First-principles data

optB88-vdW gives HfSSe in P2/m, monoclinic a calculated smallest valence-to-conduction band gap at the same k-point of 0.883 eV.

PBE predicts that tetragonal MoO2 has a volume per atom of 11.6 Å³/atom. Experiment gives it a volume of 11.02 Å³/atom (diffraction).